{"compound": "Ni3Pt2Fe2", "space_group": "Cmmm", "system": "uniaxially strained by +0.5% along [100]", "method": "EAM (force field)", "strain energy per atom [meV per atom]": 0.158, "stress along the uniaxial loading direction (positive for tension) [GPa]": 0.871}
{"compound": "UGe2", "space_group": "Cmmm", "system": "+4.5% biaxial strain in the (100) plane", "method": "HSEsol", "magnetization M [μB per atom]": 0.64, "experiment": "unstrained UGe2 (Cmmm): saturation moment per atom 0.47 μB (single crystal, 2 K, SQUID magnetometry)"}
{"compound": "L10 RhMn", "space_group": "P4/mmm", "method": "DFT-PBEsol", "magnetization M [μB per atom]": 0.00}
{"compound": "Ba2SiO2S2", "space_group": "P2_1/m", "method": "DFT-PBEsol", "CBM effective mass [m₀]": 0.67}
{"compound": "SnGeS4", "space_group": "P-42c", "system": "at the lattice parameters of SnGeSe4", "method": "r²SCAN0", "calculated band gap [eV]": 3.17}
{"compound": "CdSiP2", "space_group": "I-42d", "method": "mTASK", "hole eff. mass (directional harmonic avg.) [m₀]": 0.351, "experiment": "hole mass 0.7 m_e (chalcopyrite)"}
{"compound": "monoclinic TaBiBa2O6", "method": "CAM-B3LYP", "lowest photon energy hν with α ≥ 10 μm⁻¹ [eV]": 6.830, "optical reflectivity at a wavelength of 589 nm [%]": 10.79, "n(589 nm)": 1.978, "extinction coefficient κ (λ = 589 nm)": 0.000, "n(193 nm)": 2.411, "extinction coefficient κ (λ = 193 nm)": 0.004}
{"compound": "K3SbO4", "space_group": "Imm2", "method": "HLE16", "calculated E_g (direct) [eV]": 3.645}
{"compound": "CuMo8", "space_group": "I4/mmm", "method": "DFT-HSE06", "V/N [Å^3/atom]": 15.1}
{"compound": "GaCu2AuS4", "space_group": "I-42m", "system": "ε_biax = +2% in the (001) plane, all other strains zero", "method": "DFT-r2SCAN", "optical reflectivity at a wavelength of 589 nm [%]": 3.380, "n(589 nm)": 1.346, "extinction coefficient κ (λ = 589 nm)": 0.262, "n(193 nm)": 2.139, "extinction coefficient κ (λ = 193 nm)": 1.358}
{"compound": "Pt5Rh2", "space_group": "C2/m", "system": "uniaxially strained by +2% along [100]", "method": "MS-PBEl", "density of states within about 0.2 eV of the Fermi energy [states/eV per atom]": 1.768}
{"compound": "InCdLiTe2Se", "space_group": "P1", "system": "P1 ordering, 50% unlike pairs", "method": "DFT-PBEsol", "V/N [Å^3/atom]": 30.7}